Calculated properties

| crystal | space group | system | theory | calculated band gap [eV] | measured |
|---|---|---|---|---|---|
| TiMoGe | Pnma | at 7.5 GPa | LAK | 0.00 | - |
| Pb$_{2}$GeS$_{3}$ | No. 38 | using the Pb$_{2}$SnS$_{3}$ cell parameters | HSE06 | 1.66 | - |
| NbMnSr$_{2}$O$_{6}$ | No. 87 | - | LAK | 0.22 | - |
| Cu$_{3}$Ag$_{2}$Co | No. 156 | - | r²SCAN | 0.00 | - |
| Cu6InO8 | Fm-3m | - | r²SCAN | 0.00 | - |
| Pd$_{4}$Co | No. 139 | ↑↑↓ | r²SCAN | 0.00 | - |
| Bi$_{2}$SnAgTe$_{4}$ | No. 10 | at 8 GPa | r2SCAN-L | 0.00 | - |
| ordered MgHfPt$_{2}$Sb$_{0.5}$As$_{1.5}$ | No. 5 | -2.4% (001) biaxial strain | LDA | 0.00 | - |
| chalcopyrite CuAlS2 | I-42d | +4.5% shear strain between [100] and [001] | sX-LDA | 3.17 | unstrained CuAlS2 (chalcopyrite, I-42d): band gap 3.5 eV |
| ordered GeSe$_{0.75}$Te$_{0.25}$ | No. 6 | +1.6% strain applied along the [010] axis | DD-r2SCANH | 0.99 | - |
| C$_{7}$H$_{7}$NO$_{2}$S$_{4}$ | No. 14 | - | HSE06+D3 | 2.20 | - |
| Fr3YLu2S6 | C2/m | - | HSE06 | 3.00 | - |
| ordered Cd$_{0.25}$Mg$_{0.75}$S$_{0.625}$Te$_{0.375}$ | No. 156 | +0.5% (0001) biaxial strain | r²SCAN | 1.01 | - |
| α-Li$_{3}$N | - | +2% (0001) biaxial strain, out-of-plane dimension fixed | HSE06 | 1.92 | unstrained Li3N (hexagonal alpha-Li3N, P6/mmm): band gap 2.18 eV (single crystal, optical measurement) |
| Sc2Ni2Zn | Immm | at 6 GPa | PBEsol | 0.00 | - |
| C$_{5}$F$_{2}$BrI$_{2}$N | No. 14 | - | r2SCAN+D3(BJ) | 3.27 | - |